## tetragonal RbCu4S3 (P4/mmm, tetragonal)
r2SCAN results
volume: 18.0 Å³ per atom

## half-Heusler TiPtGe (F-43m), -0.75% uniaxial strain along [110]
mBEEF results
volume: 17.2 Å³ per atom

## tetragonal ordered Mg0.5Zn0.5S (I-42d, tetragonal)
r²SCAN+D3(BJ)-ATM results
mean electronic relative permittivity: 4.507
long-wavelength refractive index (mean over directions): 2.123
birefringence (extraordinary less ordinary index): 0.015

## triclinic InBiTa2O8 (P-1, triclinic), (001) plane strained biaxially by -0.8%
HSE06 results
lowest optical phonon at the zone centre (negative if imaginary): 52.03 cm⁻¹

## tetragonal SrScAg2 (P4/mmm, tetragonal)
r2SCAN results
volume: 24.2 Å³ per atom

## rhombohedral Ag3TaSSe3 (R3m, rhombohedral), -2.25% biaxial strain parallel to (0001), zero out-of-plane strain
r2SCAN results
energy relative to the unstrained cell: 4.588 meV/atom
mean in-plane stress, positive in tension: -1.165 GPa

## orthorhombic Sr2CdS3 (Immm, orthorhombic)
r²SCAN+D3(BJ) results
lowest optical phonon at the zone centre (negative if imaginary): -53.19 cm⁻¹
mean electronic relative permittivity: 5.250
long-wavelength refractive index (mean over directions): 2.291

## K2Li2SnSe4 (C2/m)
WC results
mean electron mass: 0.15 electron masses

## rhombohedral Cd2Pb2ZnSe5 (R3m, rhombohedral), fixed Cd2Hg2ZnSe5 cell
HSE06 results
calculated smallest direct gap: 1.765 eV

## cubic Ra2YPO6 (Fm-3m, cubic)
BEEF-vdW results
lowest optical phonon at the zone centre (negative if imaginary): 108.5 cm⁻¹

## trigonal VZr3Ti2N6 (P-3m1, trigonal)
N12 results
energy of formation: -1.49 eV per atom

## monoclinic ordered GaP0.25As0.75 (Pm, monoclinic)
HSE06 results
calculated smallest direct gap: 1.579 eV
experimental value: GaP0.25As0.75 (alloy, F-43m): band gap = 1.72 eV (film, photoluminescence)

## PbSnO3 (Cmcm)
r2SCAN results
lowest optical phonon at the zone centre (negative if imaginary): 49.07 cm⁻¹

## orthorhombic TiMoSi4 (F222, orthorhombic)
PET-OMat-S (machine-learned potential) results
energy of formation: -0.53 eV per atom

## orthorhombic CdHg2ZnTeS3 (Amm2, orthorhombic)
PET-MAD-S 1.6 (machine-learned potential) results
volume: 26.4 Å³ per atom

## monoclinic BaSrCd4N4 (C2/m, monoclinic)
HSEsol results
mean electron mass: 0.10 electron masses